Formula & Space group & Case & Theory & Remark & Result & measured \\
\hline
CrF$_{6}$Ga & P312 & - & r²SCAN+U & the magnetic order is undecided & energetic preference for ferromagnetism over the lowest-lying alternative ordering 0.0 meV per magnetic atom & - \\
NNbO$_{3}$Ti & P2$_{1}$ & - & r²SCAN & - & ρ 5.50 g/cm^3; signed distance to the hull of all other phases (positive above) 69 meV/atom; cohesive energy 6.66 eV/atom & - \\
AgCu$_{2}$P$_{3}$S$_{3}$Si$_{3}$(21$\bar{3}$0) & P31m & - & r²SCAN & may be polar & surface energy 0.69 J/m2 & - \\
rock-salt PbPo(100) & - & - & r²SCAN+rVV10 & - & E$_{vac}$ − E$_{VBM}$ 4.61 eV & - \\
Na3CaFe2(PO4)3 & C2/c & - & r²SCAN+U & - & ρ 3.32 g/cm^3; signed distance to the hull of all other phases (positive above) 39 meV/atom & - \\
Na$_{2}$NiO$_{4}$Ti & C2/c & - & r²SCAN+U & - & elastic shear modulus 79 GPa; E 197 GPa & - \\
spinel GeMg$_{2}$O$_{4}$ & - & temperature: 300 & Boltzmann equation in r²SCAN & - & r2SCAN direction-averaged lattice thermal conductivity κ$_{L}$ at 300 K 34.5 W/mK; minimum over directions of the lattice thermal conductivity κ$_{l}$ at 300 K from r2SCAN Boltzmann transport 34.52 W/mK; κ$_{L}$ anisotropy (max/min) at 300 K from the r²SCAN phonon BTE 1.00; mean phonon Γ/ω at 300 K (r2SCAN BTE) 0.76 %; coherence fraction κ$_{C}$/(κ$_{P}$ + κ$_{C}$) at 300 K from r2SCAN BTE calculations 1.97 % & - \\
Sr2AlGeO6 & Fm-3m & - & r²SCAN & - & bulk elastic modulus 181 GPa & - \\
As$_{2}$Ge$_{3}$Zn(105) & I$\bar{4}$m2 & - & r²SCAN & - & surface energy 0.84 J/m2 & - \\
CsTlGe2Te4 & P21/c & (110) surface & r²SCAN+rVV10 & - & E$_{vac}$ − E$_{VBM}$ 4.06 eV & - \\
Cs$_{2}$Cu$_{5}$NiSe$_{6}$ & P$\bar{4}$m2 & wavelength: 555, thickness: 200 & r²SCAN, for the best-conducting or the mean polarisation & - & energy ħω_pl of the lowest plasma resonance (highest-conductivity or mean polarisation) 2.13 eV & - \\
CaFe2O4-type BaLa$_{2}$O$_{4}$ & - & temperature: 300 & r²SCAN & - & lattice thermal conductivity κ$_{L}$ in the c direction at 300 K from the phonon BTE with the r2SCAN functional 1.34 W/mK & - \\
AlB$_{2}$Fe$_{5}$ & I4/mcm & - & r²SCAN & - & atomic volume 10.2 A^3/atom & - \\
Hg2GeTe4 & P212121 & - & HSE & - & calculated energy band gap 0.75 eV & Hg2GeTe4 (I-4): band gap 0.4 eV (polycrystal, Goldsmid-Sharp estimate from the measured Seebeck maximum) \\
MgNiO$_{2}$ & R$\bar{3}$m & temperature: 300, grain: 20, mass of: Mg, mass: 58.7 & Boltzmann equation in r²SCAN+U, with Mg's mass set to 58.7 & without scattering by spins & b-axis κ$_{L}$ at 300 K (r2SCAN+U, phonon BTE, one element's mass altered) 25.19 W/mK; r²SCAN+U Boltzmann transport lattice thermal conductivity κ$_{lat}$ along c at 300 K with one element assigned a different mass 26.48 W/mK; directionally averaged κ$_{L}$ (300 K, 20 nm grains, r²SCAN+U phonon BTE, one element's mass modified) 8.29 W/mK & - \\
MoO$_{6}$RhSr$_{2}$ & I4/m & - & r²SCAN+U & the magnetic order is undecided & max. atomic moment 0.51 μ_B; net magnetization 0.09 T; energetic preference for ferromagnetism over the lowest-lying alternative ordering 1 meV per magnetic atom & - \\
NbO$_{2}$(011) & P2$_{1}$/c & - & r²SCAN+rVV10 & - & surface energy 1.37 J/m2 & - \\
HfN$_{5}$Sc$_{4}$ & I4/m & - & GGA-PBEsol & - & elastic shear modulus 178 GPa; E 423 GPa & - \\
In4SbP3 & P-4m2 & - & r²SCAN+rVV10 & - & bulk elastic modulus 63 GPa & - \\
Ag2HgSiTe4 & I-4 & temperature: 600, bands: hse06, carriers: electrons, doping: 19 & r²SCAN's bands fitted to HSE06's (with spin-orbit coupling) & - & band gap used in the calculation (HSE06 with spin-orbit coupling) 0.88 eV & - \\
CaGeP$_{2}$S$_{6}$ & P1 & - & r²SCAN & - & heat of formation -0.72 eV/atom & - \\
BMg$_{2}$Rh$_{2}$ & I4/mmm & - & GGA-PBEsol & - & magnetic moment 0.00 μB/atom & - \\
NiO$_{4}$Zn$_{2}$ & P4$_{1}$22 & temperature: 300 & r²SCAN+U & - & largest principal value of the r2SCAN+U BTE lattice thermal conductivity tensor at 300 K 15.74 W/mK; r2SCAN+U BTE mean phonon thermal conductivity at 300 K neglecting phonon-isotope scattering 14.70 W/mK; Γ$_{4ph}$/Γ$_{total}$ of heat-carrying phonons at 300 K (r2SCAN+U, BTE) 4.3 %; phonon mean free path at 50% cumulative lattice thermal conductivity at 300 K (BTE, r2SCAN+U) 195.9 nm; lattice thermal conductivity along the a axis at 300 K from the Boltzmann transport equation with r2SCAN+U 13.78 W/mK; κ$_{lat}$,b (300 K, BTE, r²SCAN+U) 13.78 W/mK & - \\
WReB & P4/mbm & - & r²SCAN & - & magnetic moment 0.00 μB/atom & - \\
CsInTe$_{2}$ & I4/mcm & temperature: 300 & Boltzmann equation in r²SCAN+rVV10 & - & average lattice thermal conductivity at 300 K (r2SCAN+rVV10) 1.29 W/mK; minimum over directions of the lattice thermal conductivity κ$_{l}$ at 300 K from r2SCAN Boltzmann transport 0.90 W/mK; κ$_{L}$ anisotropy (max/min) at 300 K from the r²SCAN phonon BTE 2.32; mean phonon Γ/ω at 300 K (r2SCAN BTE) 2.16 %; coherence fraction κ$_{C}$/(κ$_{P}$ + κ$_{C}$) at 300 K from r2SCAN BTE calculations 4.97 % & - \\
AsTa$_{9}$ & P4/nmm & - & r²SCAN+rVV10 & - & atomic volume 17.8 A^3/atom & - \\
InTe & P6$_{3}$/mmc & temperature: 300 & r²SCAN+rVV10 & - & lattice thermal conductivity κ$_{L}$ in the c direction at 300 K from the phonon BTE with the r2SCAN functional 1.34 W/mK & InTe (I4/mcm): thermal conductivity 1.2 W/(m K) (single crystal, along c, 300 K, less the electrons' part, PPMS thermal transport option) \\
NNb$_{12}$Zr & I4/mmm & - & r²SCAN & - & ρ 8.34 g/cm^3; signed distance to the hull of all other phases (positive above) 15 meV/atom; cohesive energy 6.53 eV/atom; total DOS at the Fermi energy 1.15 per eV per atom & - \\
Sb$_{4}$SeTe$_{2}$ & R$\bar{3}$m & temperature: 300 & Boltzmann equation in r²SCAN+rVV10 & - & average frequency-normalised phonon broadening at 300 K from r2SCAN including dispersion interactions 2.7 %; coherence fraction κ$_{C}$/(κ$_{P}$ + κ$_{C}$) at 300 K from r2SCAN BTE calculations 8.76 % & - \\
GaSeSi & R$\bar{3}$m & - & HSE & - & electron Fermi-surface complexity factor calculated with the HSE06 hybrid functional 0.9; HSE06 electron effective mass along the lightest direction 0.16 m_0; effective mass m* of electrons along the axis of largest mass from the HSE06 hybrid functional 0.19 m_0; smallest HSE06 direct gap between the first and second conduction bands near the band edge 0.29 eV; assured Fermi surface complexity factor for electrons from HSE06 0.9; assured m*$_{DOS}$,e (HSE06) 0.15 m_0 & - \\
CdCs$_{4}$Ga$_{12}$P$_{4}$Sb$_{6}$ & I$\bar{4}$3m & temperature: 900, bands: hse06, carriers: electrons, doping: 19 & perturbation theory (r²SCAN) & - & optical dielectric constant (AMSET input) 14.3 & - \\
CHB & P4/nmm & - & r²SCAN+rVV10 & - & heat of formation 0.02 eV/atom & - \\